Calculated properties

At the DFT-PBEsol level, the (100) surface of Sc4InN5 (C2/m) (18.4 Å film) shows a surface energy of 3.3 J/m^2. At the DFT-PBE level, the PtPdSi2 (010) surface (Pmc2_1, No. 26) (thickness t = 18.0 Å) (remark: doubtful: it includes the strain energy of another functional's geometry) shows a surface energy of 2.0 J/m^2. At the vdW-DF-cx level, a neutral Ag-on-S antisite (next to 1 Ag and 3 Al) in AgAl5S8 (F-43m) (28-atom cell, from the pure elements) (remark: doubtful: it includes the strain energy of another functional's geometry) shows a ΔEf of 4.4 eV. At the DFT-PBEsol level, the AgAl3 (010) surface (R-3m, No. 166) (thickness t = 4.3 Å) shows a calculated VBM–CBM gap of 0.0 eV. According to r2SCAN+rVV10, a neutral sulfur vacancy in WMoSTe3 (P3m1, No. 156) (24-site supercell) has a calculated HOMO-LUMO energy gap ΔEHL of 0.132 eV. According to DFT-PBEsol, Mn2SO3 (Pmc2_1, No. 26) has a largest on-site spin moment of 2.815 μ_B and a mixing enthalpy with respect to Pnma MnO2 and Pnma MnS2 of 97.94 meV atom⁻¹. At the vdW-DF level, an arsenic dopant on a selenium site (site 1 of 2) in InGa3Se2S2 (P3m1, No. 156) (substitution level 1/8) (remark: doubtful: it includes the strain energy of another functional's geometry) shows an energy of substitution of 1.5 eV. At the WC level, the AuCu3O2 (0001) surface (R-3m, No. 166) (thickness t = 11.6 Å) (remark: doubtful: it includes the strain energy of another functional's geometry) shows a surface energy of 0.7 J/m^2. According to DFT-PBEsol, a gallium dopant on a zinc site (next to 6 Ge, 4 Ti and 2 Zn) in Zn3Ti2Ge3 (C2/m, No. 12) (substitution level 1/9) has a cell parameter a of 9.423 angstrom, a cell parameter along the b axis of 3.703 angstrom, a lattice parameter c of 7.448 angstrom, an average distance from the dopant site to its 12 nearest neighbors of 2.800 angstrom and a ΔV/V (per-atom volumes) of 0.302 %. At the PBEsol+D3(BJ) level, a neutral cadmium antisite on the arsenic site (4-fold site) in BaSrCd4As4 (P-3m1, No. 164) (30-site supercell) (remark: doubtful: a missing or small moment may come from starting with too little spin, or none) shows a total spin moment per cell of 0.000 μ_B and a largest on-site spin moment of 0.000 μ_B. According to DFT-PBE, a phosphorus dopant on a nitrogen site in delta-HfN (substitution level 1/16) has an energy of substitution of 3.3 eV. In the lab, ScN (Fm-3m) shows a bulk modulus of 221 GPa (powder, synchrotron XRD in a diamond anvil cell to 53.9 GPa). At the DFT-PBE level, rock salt ScN shows a bulk elastic modulus of 199 GPa. At the DFT-PBE level, GaBSb2 (R3m, No. 160) shows a heat of formation of 0.3 eV atom⁻¹. According to Stillinger-Weber (force field), Hg3Cd2SeTe4 (Cm, No. 8) has a bulk elastic modulus of 44 GPa. At the DFT-r2SCAN level, the VCoSi (110) surface (F-43m, No. 216) (thickness t = 11.4 Å) shows a surface energy of 3.0 J/m^2. According to DFT-PBE, Cd2SSe (P3m1) has a bulk elastic modulus of 48 GPa. At the LAK level, LaScTaNbO8 (C2) shows a calculated VBM–CBM gap of 4.0 eV. At the rev-vdW-DF2 level, a molybdenum dopant on a tungsten site in NbWS4 (P-6m2, No. 187) (substitution level 1/4) shows a density of states within about 0.4 eV of the Fermi energy of 0.364 states/eV per atom. According to DFT-PBEsol, a zirconium dopant on a titanium site in TiMo (Pm-3m, No. 221) (substitution level 1/16) has a density of states within about 0.4 eV of the Fermi energy of 1.447 states/eV per atom. According to DFT-PBE, the (11-20) surface of InGaAl2N4 (P3m1) (8.1 Å film) has a surface energy of 1.5 J/m^2. At the TPSS level, the In3GaAlAs5 (11-20) surface (R3m, No. 160) (thickness t = 4.2 Å) (remark: doubtful: it includes the strain energy of another functional's geometry) shows a surface energy of 0.4 J/m^2. According to PET-MAD-S 1.6 (machine-learned potential), the (100) surface of PtAl2 (I4/mcm) (9.1 Å film) has a surface energy of 1.6 J/m^2. In experiments on AlN (P63mc), the ionisation energy is 9.5 eV (air-exposed epitaxial film, unchanged after sputter and anneal, synchrotron ARUPS). At the HSE06@PBE level, a sheet of AlN (P-6m2) (4 layers) (remark: doubtful) shows an ionization energy of 6.4 eV. At the PBE+D3(BJ) level, a free-standing 2D crystal of InTe (P6_3/mmc, No. 194) (layer count 3) shows an ionization energy of 4.9 eV.